rhombohedral iron(III) sulfate in R-3 by r²SCAN+U -> volume 12.9 Å³ per atom; vs measured: volume = 12.77 Å³/atom (diffraction)
elpasolite AlLiK2F6 by r2SCAN meta-GGA -> volume 11.9 Å³ per atom; vs measured: volume = 12.06 Å³/atom (diffraction)
tetragonal In8NiY2 in P4/mmm by r2SCAN meta-GGA -> volume 23.0 Å³ per atom
triclinic Mo2ScZn3O8 in P-1 by r²SCAN+U -> volume 11.6 Å³ per atom
BiRuTe in P21/c by r²SCAN+rVV10 -> volume 23.4 Å³ per atom
orthorhombic hafnium(IV) nitride in Pnma by r2SCAN meta-GGA -> volume 11.5 Å³ per atom; vs measured: Hf3N4 (I-43d): volume = 10.75 Å³/atom (diffraction)
1T-TiSe2 in P-3m1 by DFT (PBEsol) -> volume 20.8 Å³ per atom; vs measured: volume = 21.60 Å³/atom (diffraction)
trigonal Al2Co2Si in P-3m1 by r2SCAN meta-GGA -> volume 12.7 Å³ per atom
cubic Au3La3Sb4 in I-43d by r2SCAN meta-GGA -> volume 26.6 Å³ per atom
hexagonal Co12Ca2P7 in P-6 by r2SCAN meta-GGA -> volume 11.8 Å³ per atom; vs measured: volume = 12.17 Å³/atom (diffraction)
tetragonal Be2Er2GeO7 in P-42_1m by r2SCAN meta-GGA -> volume 10.6 Å³ per atom; vs measured: volume = 10.86 Å³/atom (diffraction)
tetragonal calcium peroxide in I4/mmm by r2SCAN meta-GGA -> volume 12.0 Å³ per atom
LiH2PO4 in Pna21 by r²SCAN+rVV10 -> volume 9.9 Å³ per atom; vs measured: volume = 10.29 Å³/atom (diffraction)
monoclinic W4Sr7O19 in C2/m by r²SCANh -> volume 13.2 Å³ per atom
KYBeF6 in P21/m by r2SCAN meta-GGA -> volume 13.1 Å³ per atom
Al8As7P in F-43m by r²SCAN+rVV10 -> volume 22.4 Å³ per atom
Sc5O2 in C2/c by r2SCAN meta-GGA -> volume 16.7 Å³ per atom
orthorhombic CuKS in Pnma by r2SCAN meta-GGA -> volume 29.4 Å³ per atom
orthorhombic magnesium sesquicarbide in Pnnm by r2SCAN meta-GGA -> volume 12.5 Å³ per atom
tetragonal AlSr2BaO4F in I4/mcm by r2SCAN meta-GGA -> volume 14.8 Å³ per atom
zinc-blende gallium(III) nitride in F-43m by HSE06 hybrid DFT -> volume 11.4 Å³ per atom; vs measured: GaN (P63mc): volume = 11.52 Å³/atom (diffraction)
trigonal Sn2La4I3 in P-3m1 by r²SCAN+rVV10 -> volume 38.0 Å³ per atom
YTiB4 in Cmmm by r2SCAN meta-GGA -> volume 10.6 Å³ per atom
trigonal Ga3Fe2 in P-3m1 by r2SCAN meta-GGA -> volume 14.7 Å³ per atom